DFT results

Crystal & Space group & Case & Functional & Remark & Average volume per atom [Å³/atom] & observed \\
\hline
MgZnIn4O8 & F-43m & - & MACE-MPA-0+D3(BJ) (machine-learned potential) & - & 12.9 & - \\
Sn3Pb3Si2 & P3m1 & - & r2SCAN+rVV10+SOC & - & 32.6 & - \\
cubic VNiSb & F$\bar{4}$3m, #216 & - & r2SCAN & - & 16.9 & - \\
rhombohedral GeS & R3m, #160 & -1% uniaxial strain along [0001] & MACE-MPA-0 (machine-learned potential) & - & 20.9 & unstrained GeS (Pnma): volume = 20.48 Å³/atom (diffraction) \\
TaWC2 & C2/m & - & MACE-MPA-0 (machine-learned potential) & - & 10.9 & - \\
Ag3AsSe3 & R3c & - & PBE & - & 25.0 & volume = 23.06 Å³/atom (diffraction) \\
trigonal In4S2SeTe & P3m1, #156 & - & PET-OMAD-S+D3(BJ) (machine-learned potential) & - & 27.1 & - \\
orthorhombic Ba$_{2}$ZrTiO$_{6}$ & Pmm2, #25 & -2.25% biaxial strain in the (001) plane & MACE-MPA-0 (machine-learned potential) & - & 14.2 & - \\
orthorhombic Au$_{4}$PbGeP$_{4}$ & Amm2, #38 & - & vdW-DF2 & - & 23.4 & - \\
monoclinic GaInO$_{3}$ & Cm, #8 & - & PBEsol & - & 12.0 & GaInO3 (P63/mmc): volume = 11.42 Å³/atom (diffraction) \\
monoclinic YScGa$_{2}$N$_{4}$ & P2/m, #10 & - & PET-OMat-S (machine-learned potential) & - & 11.5 & - \\
SiO2 & Pna21 & - & non-SCC DFTB (tight binding) & - & 13.9 & SiO2 (P3221): volume = 12.56 Å³/atom (diffraction) \\
ReO3-type WO$_{3}$ & - & -1% biaxial strain in the (110) plane & PBEsol & - & 13.7 & unstrained WO3 (P21/c): volume = 13.22 Å³/atom (diffraction) \\
rhombohedral TiTaCSi & R3m, #160 & - & r2SCAN & - & 13.5 & - \\
monoclinic GaSe & C2/m, #12 & - & LDA & doubtful: it relaxed to a cell whose proportions differ from the given one's by over 8% & 23.0 & GaSe (P63/mmc): volume = 24.13 Å³/atom (diffraction) \\
hexagonal Mn$_{2}$SSe & P$\bar{6}$m2, #187 & at 4 GPa & PBEsol & - & 13.2 & - \\